When ordered Si₀.₅Ge₀.₅ in P3m1 is calculated with GFN1-xTB (tight binding), the calculated smallest direct gap is 0.661 eV.
We ran PBE0@PBE on MgZnSe2 in R3m (at 4.5 GPa) and found that its calculated smallest direct gap is 3.657 eV.
We ran HSEsol on HfSnSi₂O₈ in Cmmm (in the unit cell of SnGeSi₂O₈) and found that its calculated smallest direct gap is 5.131 eV.
We ran HSE06@PBE on an isolated sheet of ZrHfS₂Se₂ and found that its calculated smallest direct gap is 1.638 eV.
When AlIn₂As₃ in I-4m2 is calculated with LDA, the calculated smallest direct gap is 0.283 eV.
When CdSnO2 in P21/m (at 4 GPa) is calculated with PBE0@PBE, the calculated smallest direct gap is 2.074 eV.
When LiBiGe2O6 in P4/mmm (at 3 GPa) is calculated with r2SCAN, the calculated smallest direct gap is 3.103 eV.
When ordered In₀.₅Ga₀.₅Se in R3m (+2% (0001) biaxial strain, out-of-plane dimension fixed) is calculated with HSE06@PBE, the calculated smallest direct gap is 0.362 eV.
When Li₆SiWTe₈ in P-42m is calculated with HSE06 (remark: doubtful: the gap is so narrow that the bands may be crossed or inverted), the calculated smallest direct gap is 0.400 eV.
When Ta₂O₅ in C2/m (biaxial ε_∥ = -0.5%, (001) plane) is calculated with LDA, the calculated smallest direct gap is 2.035 eV. Experiment gives unstrained Ta2O5 (Amm2) a band gap of 4.0 eV (powder, diffuse reflectance).
We ran PBE on AlGa₃In₄N₈ in Pm (shear strain of +1.5% between the [001] and [010] directions) and found that its calculated smallest direct gap is 0.382 eV.
When rock-salt AlN (-3% (001) biaxial strain, out-of-plane dimension fixed) is calculated with HSE06@PBE, the calculated smallest direct gap is 7.625 eV. Experimentally, AlN (F-43m) has a smallest direct gap of 5.93 eV (film, spectroscopic ellipsometry).